| compound | symmetry | case | method | remark | result | experimental value |
|---|---|---|---|---|---|---|
| monoclinic VAuO3 | Cm | - | DFT-PBEsol | - | Hill shear modulus 20.89 GPa; modulus of elasticity (Hill average) 57.71 GPa; ν_VRH 0.382; longitudinal wave velocity of the polycrystalline aggregate 4.186 km s⁻¹; polycrystalline transverse sound velocity 1.832 km s⁻¹ | - |
| AgZn2InS4 | I-42m | - | DFT (r2SCAN) | without LO-TO splitting | highest-frequency Γ mode without LO–TO splitting 334 1/cm | - |
| tetragonal Al2RuTi3 | P4/mmm | - | hybrid DFT (HSE06) | - | mean density of states in a window of roughly ±0.4 eV centred on EF 0.510 states/eV per atom; highest Γ-point phonon frequency of the simulation cell 342.9 1/cm | - |
| orthorhombic Si2Ge3C | Imm2 | - | GFN1-xTB (tight binding) | - | minimum optical phonon frequency ω_min at the Γ point (imaginary modes negative) 73.63 1/cm | - |
| trigonal MgCa2Se3 | P-3m1 | - | DFT-PBEsol | - | formation energy per atom -1.8 eV/atom | - |
| monoclinic AlInO3 | P2_1/m | - | DFT (LDA) | - | formation energy per atom -2.6 eV/atom | - |
| rhombohedral Al3InN3As | R3m | ε_biax = +0.75% in the (0001) plane | MACE-MPA-0 (machine-learned potential) | without LO-TO splitting | highest-frequency Γ mode without LO–TO splitting 711 1/cm | - |
| hexagonal BeNaAs | P6_3/mmc | - | MS0 | - | volume 19 Å³/atom | volume 18.85 Å³/atom (diffraction) |